## α-sodium aluminate
r2SCAN results
mean atomic volume: 9.4 A^3/atom

## tetragonal manganese dioxide (MnO2) (No. 87)
HSE06 results
theoretical energy gap: 3.06 eV
experiment: band gap = 1.3 eV (α)

## NbV5Zn2 (P-4m2)
r2SCAN results
crystallographic density D_x: 6.92 g/cm^3
energy relative to competing phases: 83 meV atom⁻¹
cohesive energy per atom: 4.10 eV per atom
density of states at the Fermi energy: 0.89 per eV per atom

## orthorhombic Li5BO4 (No. 59)
r2SCAN results
G: 64 GPa
E-modulus: 160 GPa

## Ti3NbC4 (Cmmm)
PBEsol+DMFT at 600 K with a fixed double counting results
magnetic-ion contribution to the states at the poorer edge of the DMFT gap (0 if there is no gap or a wide band sets it): 0.00 %

## cubic AlRu4Co3 (No. 229)
r2SCAN results
bulk modulus B_0: 189 GPa

## orthorhombic VMg3N2Se2 (No. 29)
r2SCAN+rVV10 results
total magnetic moment per atom: 0.00 μ_B/atom

## rhombohedral GaCoSe3 (No. 166)
r2SCAN+rVV10 results
total magnetic moment per atom: 0.00 μ_B/atom

## mackinawite (iron(II) sulfide) (No. 129)
r2SCAN results
maximum magnetic moment on an individual atom: 2.95 Bohr magnetons
saturation magnetic polarisation J_s: 0.00 T
energy gain of the FM state over the most stable alternative spin configuration: -359 meV per magnetic atom
experiment: FeS (hexagonal): ordered moment = 4 μB (for Fe, neutron diffraction)

## monoclinic Pd5Ni (No. 12)
r2SCAN results
bulk modulus B_0: 180 GPa

## tetragonal Sn2ZnAgTa2TiGe (No. 100)
r2SCAN results
mean atomic volume: 18.8 A^3/atom

## hexagonal AlLiB4C4 (No. 186)
r2SCAN results
crystallographic density D_x: 2.25 g/cm^3
energy relative to competing phases: 48 meV atom⁻¹
cohesive energy per atom: 6.22 eV per atom

## monoclinic Ru3CrSi4 (No. 4)
r2SCAN results
mean atomic volume: 12.9 A^3/atom

## Ti5CuSn2 (I4/mcm)
PBEsol results
bulk modulus B_0: 122 GPa

## orthorhombic SnMnBi2S6 (No. 58)
r2SCAN+rVV10 results
crystallographic density D_x: 5.86 g/cm^3
energy relative to competing phases: 65 meV atom⁻¹
cohesive energy per atom: 3.59 eV per atom
density of states at the Fermi energy: 0.11 per eV per atom

## Tm5OsTe4 (I4/mmm)
r2SCAN+rVV10 results
crystallographic density D_x: 9.56 g/cm^3
density of states at the Fermi energy: 0.329 per eV per atom

## orthorhombic Ta2ON2 (No. 73)
r2SCAN results
total magnetic moment per atom: 0.00 μ_B/atom

## CoMnO2(BO3) (P-1)
r2SCAN+U results
mean atomic volume: 8.4 A^3/atom

## monoclinic Ga5CaSi3 (No. 11)
r2SCAN results
total magnetic moment per atom: 0.00 μ_B/atom

## monoclinic FeVB2O6 (No. 14)
spin-polarised G₀W₀@HSE06 results
energy of the lowest unoccupied d state relative to the CBM (G0W0 on HSE06): 0.00 eV

## rhombohedral Cu2WScC (No. 166)
r2SCAN results
total magnetic moment per atom: 0.00 μ_B/atom

## tetragonal Nb12CrO9 (No. 107)
r2SCANh results
maximum magnetic moment on an individual atom: 2.68 Bohr magnetons
saturation magnetic polarisation J_s: 0.00 T

## orthorhombic Pb5O4 (No. 57)
r2SCAN+rVV10 results
mean atomic volume: 20.6 A^3/atom

## hexagonal iron(III) fluoride (FeF3) (No. 182)
r2SCAN+U results
bulk modulus B_0: 64 GPa
experiment: FeF3 (R-3c): bulk modulus = 12 GPa (powder, high-pressure energy-dispersive X-ray diffraction)